α-GaN, F–As defect pair (FN–AsN) by HSE06 hybrid DFT => binding energy of the complex (p-type limit, E_F = E_v, positive if bound) -0.26 eV, binding energy of the complex (E_F = E_v + E_g/2, positive if bound) 0.15 eV, binding energy of the complex (n-type limit, E_F = E_c, positive if bound) 1.10 eV, binding energy of the complex (neutral pair from neutral constituents, positive if bound) 1.10 eV
LaY(AsO4)2 [I-4], (001) surface plane, terminated by 2 O over YAs, from the bulk band edges by HSE06 hybrid DFT => electron affinity 2.61 eV
BaCu4S3 [Cmcm], (010) surface, ending in Ba over 2 S, from the bulk band edges by r2SCAN meta-GGA => E_vac − E_VBM 2.64 eV
SrSi2 [P4332], (110) surface plane, terminated by 2 Si over SrSi2 by r2SCAN meta-GGA => WF 4.20 eV
cubic Y2O3 [Ia-3], Mn on Y's site, site 8a at 0 0 0 by r²SCAN with HSE06 band edges => photoluminescence linewidth at 300 K for recombination of a valence-band hole with the defect in charge state -1 0.70 eV
Sr2CuZnO2Se2 [P3m1], (10-11) surface plane, terminated by Zn over Se by r2SCAN meta-GGA => WF 5.11 eV
WO(PO4) [Pna21] by r²SCAN+U => cell volume per atom 14.0 Å³/atom [lab value: volume 13.67 Å³/atom (diffraction)]
HfCrP [Pnma], dilute-limit Bi incorporation by r2SCAN meta-GGA (remark: it replaces P; with a chemical potential of -2.32 eV for the replaced atom) => solution energy referenced to the solute's elemental chemical potential 2.04 eV
SrMg2S3 [P-3m1], N on S's site, site 2d at 1/3 2/3 0.8 by HSE06 hybrid DFT => (2+/3+) defect level above the top of the valence band 0.14 eV, (2+/3+) defect level below the bottom of the conduction band 3.40 eV, (1−/0) defect level above the top of the valence band 0.99 eV, (1−/0) defect level below the bottom of the conduction band 2.54 eV
GaAlN2 [Pmc21], Fe on Ga's site by r²SCAN with HSE06 band edges => (1+/2+) defect level above the top of the valence band 0.24 eV, (1+/2+) defect level below the bottom of the conduction band 4.14 eV, (0/1+) defect level above the top of the valence band 0.80 eV, (0/1+) defect level below the bottom of the conduction band 3.58 eV, (1−/0) defect level above the top of the valence band 3.48 eV, (1−/0) defect level below the bottom of the conduction band 0.89 eV
AgTeO2(NO3) [Pbcn], (100) surface plane, terminated by O over O and AgTeON by r2SCAN meta-GGA => occupied surface-state energy relative to the VBM 0.19 eV, direction-averaged surface stress (tensile positive) 0.0 N/m
SrSnO3 [Cmcm], Sr self-interstitial (Sr_i), in the growth that favours it most by r²SCAN with HSE06 band edges (remark: further charges may be stable) => defect formation energy at the valence band maximum (q = +2) 2.36 eV, defect formation energy at the valence band maximum (q = 0) 9.55 eV